DFT results

Compound; Space group; System; Functional; Remark; Result; observed
B2 FeCo; Pm-3m; -; r²SCAN; -; "average DOS within approximately ±0.2 eV of the Fermi level 0.363 states/eV per atom; spin polarization near EF -23.84 %; arithmetic mean of the Voigt and Reuss shear moduli 112.6 GPa; VRH Young's modulus 283.7 GPa; C11 301.2 GPa; C12 144.8 GPa"; -
antimony pentoxide; P2₁/c; -; GGA-PBEsol; -; atomic volume 11.5 Å³/atom; Sb2O5 (C2/c): volume 11.37 Å³/atom (diffraction)
ZnPdTi₂; P4/mmm; -3% biaxial strain in the (001) plane, other dimensions held; r²SCAN; -; "average DOS within approximately ±0.2 eV of the Fermi level 0.929 states/eV per atom; average vF 2.924 10⁵ m/s"; -
InBPSb; Pmm2; -; GGA-PBE; -; atomic volume 22.4 Å³/atom; -
Mn15Co; Pm-3m; -; GGA-PBEsol; -; magnetic moment per atom 1.00 μ_B/atom; -
Ti3Mo3Co7; R3m; -; r²SCAN; -; "a-axis length 4.702 Å; c 25.40 Å; calculated density 8.644 g/cc; avg. NN distance rNN 2.463 Å; shortest Ti–X distance (X in the first shell) 2.552 Å; largest Ti–ligand distance in the first coordination shell 2.861 Å"; -
tetragonal perovskite RbTaO3; P4mm; -; DFT-LDA; -; frequency of the lowest Γ-point optical mode (negative values denote imaginary frequencies) 58.45 cm⁻¹; -
NbTiCN; R3m; -; revTPSS; -; "average DOS within approximately ±0.2 eV of the Fermi level 0.340 states/eV per atom; average vF 6.376 10⁵ m/s"; -
19H-silicon carbide; P3m1; -; r²SCAN; -; atomic volume 10.3 Å³/atom; volume 10.34 Å³/atom (diffraction)
Al₃PAs₂; Imm2; +2% uniaxial strain along [010]; PBE0@PBE; -; theoretical E_gap 2.66 eV; -
ordered PbS₀.₃₇₅Se₀.₆₂₅; Pm; +0.8% biaxial strain in the (001) plane; mBJ; doubtful; direction-averaged hole mass mh (harmonic mean) 0.190 m0; -
cubic NbSrO₃; -; -; PET-OMAD-S (machine-learned potential); -; atomic volume 13.0 Å³/atom; NbSrO3 (Pnma): volume 13.07 Å³/atom (diffraction)